1. aluminum phosphate (001) (space group No. 4), 4.5 Å thick film: HSE06@PBE electron affinity 2.29 eV
2. δ1-molybdenum mononitride (11-20), 7.2 Å thick film: DFT (r2SCAN) density of states within about 0.2 eV of the Fermi level 0.607 states/eV per atom
3. neodymium gallate (space group No. 167): r²SCAN+rVV10 net magnetic moment 0.60 μB/atom
4. InGa5P3As3 (space group P31m), (10-10) surface, 12.0 Å film: DFT (r2SCAN) electron affinity 3.87 eV
5. Sn8AuPd (space group No. 21): DFT (r2SCAN) (remark: doubtful: it includes the strain energy of another functional's geometry) formation energy -0.06 eV/atom
6. 3R-silver indium oxide: hybrid DFT (HSE06) calculated band gap 1.63 eV; vs experiment: band gap = 2.0 eV
7. dhcp cobalt (0001), 10.1 Å thick film: DFT-PBE work function 4.95 eV; vs experiment: Co (hcp, P63/mmc): work function = 5.1 eV ((0001) face, 300 K, photoemission)
8. Mo2Ta2Se5S3, two-dimensional structure: DFT (r2SCAN) (remark: doubtful: it includes the strain energy of another functional's geometry) energy of mixing from Mo4Se5S3 and Ta4Se5S3 as such sheets 9.758 meV/atom
9. ordered FeSe0.5Te0.5 (space group No. 129), two-dimensional structure, 3-layer-thick film: PBE+D3(BJ) (remark: doubtful) work function 4.19 eV
10. Pt2Si (space group P31m), Ge substituting for Si (9-fold site), 1 in 9: DFT-PBE density of states within about 0.4 eV of the Fermi level 0.200 states/eV per atom
11. ScTe (space group P63/mmc), Cl substituting for Te (site 1 of 2), 25% Cl: revPBE density of states within about 0.4 eV of the Fermi level 0.845 states/eV per atom
12. ZrAlC2 (space group P4/mmm): DFT-PBEsol volume 11.5 Å³/atom